Computed values

Calculations on tetragonal SnZr2HfO8 in P-42m with DFT-HSE06 (remark: doubtful) yield a hole mass (harmonic mean over directions) of 1.905 m_e.

Experiment gives PbTiO3 (P4mm) a highest zone-centre phonon of 794 cm⁻¹ (tetragonal, single crystal, A1(LO3) mode, Raman). With DFT-r2SCAN, we obtain for tetragonal PTO (remark: without LO-TO splitting) a highest zone-center phonon frequency of 741 cm-1.

With r²SCAN+D3(BJ)-ATM, we obtain for tetragonal Ga2AuLa3 in P4/mmm (remark: doubtful) a density of states within about 0.2 eV of the Fermi level of 0.852 states/eV per atom.

With TPSS, we obtain for tetragonal dinickel boride in I4/mcm (+1.2% axial strain in the [001] direction) a density of states within about 0.2 eV of the Fermi level of 0.592 states/eV per atom.

Calculations on monoclinic GaScInB2N5 in Cm with evGW@r²SCAN yield a calculated smallest direct gap of 2.893 eV.

With DFT-PBEsol, we obtain for monoclinic nickel diphosphide (biaxially strained by +3% in the (010) plane, cell otherwise fixed) (remark: without LO-TO splitting) a highest zone-center phonon frequency of 427 cm-1.

Experimentally, unstrained CdO (rocksalt, Fm-3m) has a highest zone-centre phonon of 262 cm⁻¹ (infrared measurements). Calculations on tetragonal cadmium(II) oxide in I4/m (+2.4% axial strain in the [100] direction) with PET-OMAD-S (machine-learned potential) (remark: without LO-TO splitting) yield a highest zone-center phonon frequency of 525 cm-1.

Calculations on tetragonal Zn2Ag2Y in I4/mmm (-1.2% equibiaxial strain in (110)) with PET-OMat-S (machine-learned potential) yield an energy relative to the unstrained cell of 2.308 meV/atom and a mean in-plane stress, positive in tension of -1.581 GPa.